Simulation summary

Zn$_{2}$SSe (I$\bar{4}$2d) was studied in Stillinger-Weber (force field), where its lowest optical phonon at the zone centre (negative if imaginary) equals 123.7 cm⁻¹. Within DFT-PBEsol, In4AlP3Sb2 (Imm2) is found to have a lowest optical phonon at the zone centre (negative if imaginary) of 30.90 cm⁻¹. Within r2SCAN-L, LaPt4Al3 (R-3m) (+0.75% biaxial strain in the (11-20) plane) is found to have a density of states within about 0.2 eV of the Fermi level of 0.268 states/eV per atom. GaIn$_{4}$P$_{3}$Sb$_{2}$ (R3m) ((11$\bar{2}$0) plane strained biaxially by +1.6%, remaining dimensions unchanged) was studied in SOGGA, where its energy relative to the unstrained cell equals 5.595 meV/atom and its mean in-plane stress, positive in tension equals 2.014 GPa. Within rMS-RPBEl, vanadium copper carbide (V$_{2}$Cu$_{2}$C) (R$\bar{3}$m) (lattice parameters set to V$_{2}$Pd$_{2}$C values) is found to have a calculated band gap of 0.00 eV. Within MACE-MPA-0 (machine-learned potential), calcium copper arsenide (CaCu$_{4}$As$_{2}$) (R$\bar{3}$m) (remark: without LO-TO splitting) is found to have a highest zone-center phonon of 202 cm⁻¹. yttrium lutetium vanadium selenide (YLuV$_{2}$Se$_{8}$) (I$\bar{4}$) (biaxially strained by +1.5% in the (001) plane) was studied in DFT-HSE06, where its calculated band gap equals 0.88 eV. Within PET-OMat-S (machine-learned potential), barium ruthenium carbide (BaRu$_{2}$C$_{2}$) (I4/mmm) is found to have a formation energy of 0.08 eV per atom. Within DFT-HSE06, Cs2CaGeCl6 (Fm-3m) is found to have a volume of 31.3 Å³ per atom. the Hf-Zr-Ir-Pt compound Hf$_{2}$ZrIr$_{6}$Pt$_{3}$ (C2/m) was studied in rev-vdW-DF2 (remark: doubtful: it includes the strain energy of another functional's geometry), where its energy of mixing from ZrIr2Pt and HfIr2Pt in the P4/mmm structure equals 0.442 meV/atom. Sn$_{4}$Sr$_{2}$TeS$_{5}$ (C2) was studied in DFT-r2SCAN, where its mean distance from Te to its 6 nearest neighbours equals 3.200 Å and its mean distance from S to its 6 nearest neighbours equals 3.042 Å. yttrium hafnium zirconium phosphide (Y$_{4}$HfZrP$_{6}$) (Cmmm) was studied in optB86b-vdW (remark: doubtful: it includes the strain energy of another functional's geometry), where its energy of mixing from Y2ZrP3 and Y2HfP3 in the I4/mmm structure equals -0.102 meV/atom. Within DFT-HSE06, Sn$_{2}$SiGe$_{5}$ (Cm) is found to have a calculated band gap of 0.41 eV. cadmium mercury sulfide (CdHg$_{3}$S$_{4}$) (P$\bar{4}$3m) was studied in HSE12, where its volume equals 25.8 Å³ per atom. Within PET-MAD-S 1.6 (machine-learned potential), Cd6Te5Se (P31m) is found to have a transverse speed of sound in a polycrystal of 1.513 km/s and an elastic Debye temperature of 156.1 K. When unstrained NiO (R-3m) is measured, the band gap is 3.86 eV (powder, diffuse reflectance). Within DD-PBE0, nickel oxide (NiO) (R$\bar{3}$m) (uniaxial ε_[11$\bar{2}$0] = -2.25%, ε$_{⊥}$ = 0) is found to have a calculated band gap of 1.58 eV. Within GW (G0W0 from HSE06), SrCaAuSb (F-43m) (+1.5% uniaxial strain along [100], other dimensions held) is found to have a calculated band gap of 0.69 eV. Within EAM (force field), the Ta-W-Ti compound TaWTi (Amm2) (remark: without LO-TO splitting) is found to have a highest zone-center phonon of 288 cm⁻¹. Within SevenNet-0 (machine-learned potential), the W-Ni-Pd compound WNi$_{3}$Pd (Cm) (remark: doubtful: it relaxed to a cell whose proportions differ from the given one's by over 8%) is found to have a volume of 12.5 Å³ per atom. Measurements on unstrained Ta2O5 (Amm2) find a band gap of 4.0 eV (powder, diffuse reflectance). Within GW (G0W0 from r2SCAN), tantalum pentoxide (Ta$_{2}$O$_{5}$) (Pmmn) (uniaxial strain ε = +3% along [010]) is found to have a calculated smallest direct gap of 4.389 eV. AsSeBr (R3m) was studied in r2SCAN+D3(BJ) (remark: without LO-TO splitting), where its highest zone-center phonon equals 266 cm⁻¹. the W-Mo compound WMo$_{7}$ (I4/mmm) was studied in EAM (force field), where its elastic constant C44 equals 118.2 GPa, its Poisson's ratio (Hill average) equals 0.302, its longitudinal speed of sound in a polycrystal equals 6.312 km/s, its transverse speed of sound in a polycrystal equals 3.364 km/s and its elastic Debye temperature equals 447.0 K. Within DFT-HSE06, iron hafnium silicide (Fe$_{4}$HfSi$_{3}$) (P4/mmm) (biaxially strained by -1% in the (001) plane) is found to have a lowest optical phonon at the zone centre (negative if imaginary) of 180.0 cm⁻¹. Al$_{2}$In$_{3}$P$_{4}$N (R3m) was studied in DFT-r2SCAN, where its formation energy equals -0.36 eV per atom. When ZnTe (F-43m) is measured, the formation enthalpy is -30 kcal/mol (298 K). Within WC, zinc telluride (ZnTe) (P6$_{3}$mc) (remark: doubtful: it includes the strain energy of another functional's geometry) is found to have a formation energy of -0.41 eV per atom. Within DFT-PBEsol, Hg2Cd4SeTe5 (P3m1) is found to have a lowest optical phonon at the zone centre (negative if imaginary) of 15.95 cm⁻¹. Within DFT-r2SCAN, chalcopyrite copper gallium sulfide (I$\bar{4}$2d) (biaxially strained by -1.5% in the (001) plane) is found to have an energy relative to the unstrained cell of 2.776 meV/atom and a mean in-plane stress, positive in tension of -1.625 GPa. the La-Ag-Mg-Al compound LaAgMgAl$_{4}$ (P4/mmm) was studied in DFT-PBEsol, where its volume equals 20.8 Å³ per atom. the Au-Cu-Zn compound AuCu$_{2}$Zn (I$\bar{4}$m2) was studied in DFT-r2SCAN, where its lattice constant a equals 3.780 Å, its lattice constant c equals 7.576 Å, its density equals 11.95 g/cm³ and its mean distance to the nearest neighbour equals 2.673 Å. K$_{2}$TeBr$_{4}$I$_{2}$ (C2/m) was studied in DFT-PBEsol, where its static dielectric constant equals 9.3. GaCu$_{2}$BS$_{4}$ (I$\bar{4}$) (uniaxial strain ε = +1.5% along [100]) was studied in DFT-HSE06, where its calculated smallest direct gap equals 3.053 eV, its energy relative to the unstrained cell equals 1.001 meV/atom and its uniaxial stress, positive in tension equals 1.304 GPa. Within DFT (LDA), Ga$_{3}$BN$_{3}$P (P3m1) is found to have a calculated band gap of 0.52 eV.